Calculated properties

At the DFT-r2SCAN level, trigonal Pb₂Cd₃SnS₆ (P3m1) shows a volume per atom of 23.0 Å³/atom.
At the DFT-r2SCAN level, CaSb2O4 (I4/mmm) shows a harmonic average of the effective mass of holes over crystal directions of 1.911 m₀.
According to r²SCAN+SOC, pyrochlore-type lanthanum zirconate (under biaxial strain of -1.2% in the (111) plane) has a volume per atom of 14.2 Å³/atom. Experimentally, unstrained La2Zr2O7 (Fd-3m) has a volume of 14.35 Å³/atom (diffraction).
At the DFT (LDA) level, trigonal Sr₂CoZnO₂S₂ (P3m1) shows a net magnetic moment μ of 0.37 μB/atom.
At the DFT (LDA) level, cubic Pb₄SO₃ (P4̄3m) (lattice fixed to that of Ba₄SO₃) (remark: doubtful: the gap is so narrow that the bands may be crossed or inverted) shows a calculated VBM–CBM gap of 0.12 eV.
At the PET-OMat-S (machine-learned potential) level, Heusler NbCo2Al (Fm-3m) (-0.5% uniaxial strain along [001]) shows a volume per atom of 13.3 Å³/atom.
According to PET-OMat-S (machine-learned potential), W5TiNi2 (P-4m2) has a volume per atom of 14.9 Å³/atom.
At the DFT-r2SCAN level, trigonal Yb₂O₂Te (P3̄m1) (pressure: 3 GPa) shows a volume per atom of 17.4 Å³/atom.
At the r²SCAN+rVV10 level, trigonal Mo₂SSe₂Te (P3m1) (under biaxial strain of +2% in the (0001) plane) shows a volume per atom of 21.7 Å³/atom.
At the DFT-PBEsol level, trigonal Sr₂MgSe₃ (P3̄m1) (lattice fixed to that of Sr₂MgS₃) shows an elastic Debye temperature θD of 315.7 K.
At the GAM level, orthorhombic MnRhNi₆ (Fmmm) shows a net magnetic moment μ of 1.08 μB/atom.
At the PET-OMat-S (machine-learned potential) level, tetragonal Y₂Ni₄AlSi₃ (P4̄m2) (remark: without LO-TO splitting) shows a highest Γ-point phonon frequency of 358 cm-1.
According to DFT-PBEsol, V3SnO8 (P2) (+2.25% biaxial strain in the (100) plane) has a net magnetic moment μ of 0.25 μB/atom.
According to DFT-PBEsol, monoclinic InAl₂P₃ (C2/m) (pressure: 0.5 GPa) (remark: doubtful) has a harmonic average of the effective mass of holes over crystal directions of 0.332 m₀.
At the CHGNet 0.3.0 (machine-learned potential) level, AlB2-type hafnium diboride (+3% strain along [0001], no Poisson relaxation) shows an E_strain of 9.458 meV/atom and a stress along the uniaxial loading direction (positive for tension) of 9.434 GPa.
At the PBEsol+D3 level, B7N3Sb2As2 (P1) (remark: doubtful) shows an effective mass of electrons of 0.37 m₀.
According to DFT-r2SCAN, RuCoIr6 (P4/mmm) has a unit cell dimension a of 3.802 Å, a c-axis length of 7.605 Å, a mass density of 19.84 g/cm^3, a mean NN distance of 2.680 Å, a minimum distance from Co to its nearest neighbors of 2.677 Å and a distance from Co to its farthest first-shell neighbor of 2.688 Å.
At the DFT-r2SCAN level, monoclinic BaAuN (C2/c) (remark: doubtful: the gap is so narrow that the bands may be inverted) shows a harmonic average of the effective mass of holes over crystal directions of 0.562 m₀.
According to r²SCAN+D3(BJ), rhombohedral CaS₂C₂O₆F₆ (R3̄) (under biaxial strain of +2.4% in the (0001) plane, other dimensions fixed) has a mean NN distance of 1.449 Å, a minimum distance from F to its nearest neighbors of 1.341 Å and a distance from F to its farthest first-shell neighbor of 1.341 Å.
At the HSE06+D3(BJ) level, trigonal WMo₂S₅Te (P3m1) shows a calculated lowest direct bandgap of 1.177 eV.
At the TPSS level, PtPdSi (Amm2) (+3% uniaxial strain along [100]) shows an average DOS within approximately ±0.2 eV of the Fermi level of 0.224 states/eV per atom.
At the MACE-MPA-0 (machine-learned potential) level, hexagonal MoMnNi₆ (P6̄m2) shows an isotropic shear modulus μ (Hill approximation) of 89.77 GPa, an isotropic Young's modulus in the Voigt–Reuss–Hill (VRH) scheme of 235.1 GPa, a c11 of 344.9 GPa, a c12 of 151.2 GPa, a c13 of 125.3 GPa and a c33 of 359.8 GPa.
According to DFT-HSE06, orthorhombic Hf₇AlC₂N₂ (Pmm2) (remark: doubtful: it includes the strain energy of another functional's geometry) has a formation energy of -0.89 eV per atom.
At the DFT (LDA) level, VPbO2 (R-3m) (spins up-up-down-down) shows an average DOS within approximately ±0.4 eV of the Fermi level of 0.894 states/eV per atom and a highest spin moment of any atom of 1.226 μB.
At the DFT-r2SCAN level, HT-TiPtGe (remark: doubtful: the average over energy may be far from the value at the Fermi level itself, and can even change the other way) shows an average DOS within approximately ±0.4 eV of the Fermi level of 0.400 states/eV per atom.
At the HSE06+D3 level, orthorhombic SnO (tin monoxide) (Cmce) (pressure: 2 GPa) shows a volume per atom of 16.7 Å³/atom. Measurements on SnO (P4/nmm) at ambient pressure find a volume of 17.48 Å³/atom (diffraction).
At the r²SCAN+D3(BJ) level, tetragonal LiBiO₂ (P4/nmm) shows a volume per atom of 13.7 Å³/atom. Experiment gives LiBiO2 (Ibam) a volume of 14.51 Å³/atom (diffraction).
At the PET-MAD-S 1.6 (machine-learned potential) level, trigonal Cs₃RbK₂Sb₂ (P3m1) shows a c44 of 6.12 GPa, a Poisson's ratio (Voigt–Reuss–Hill average) of 0.222, a polycrystalline P-wave velocity of 2.370 km s⁻¹, a transverse sound velocity vt of the polycrystalline aggregate of 1.417 km s⁻¹ and an elastic Debye temperature θD of 126.4 K.
According to PET-OMat-S (machine-learned potential), cubic Co₂GaGe (Fm3̄m) has a polycrystalline P-wave velocity of 4.974 km s⁻¹, a transverse sound velocity vt of the polycrystalline aggregate of 2.307 km s⁻¹ and an elastic Debye temperature θD of 335.9 K.
At the DFT-PBEsol level, rhombohedral Sb₆TeO₁₂ (R3̄) (remark: doubtful) shows a harmonic average of the effective mass of holes over crystal directions of 1.643 m₀.
At the DFT-r2SCAN level, rhombohedral In₂Ga₂AsSb₃ (R3̄m) (lattice fixed to that of In₂Ga₂PSb₃) shows a calculated VBM–CBM gap of 0.00 eV.
According to PBEsol+D3(BJ), rhombohedral CsBrF₆ (cesium hexafluorobromate) (R3̄m) (+3% strain along [0001], no Poisson relaxation) has a calculated VBM–CBM gap of 4.08 eV.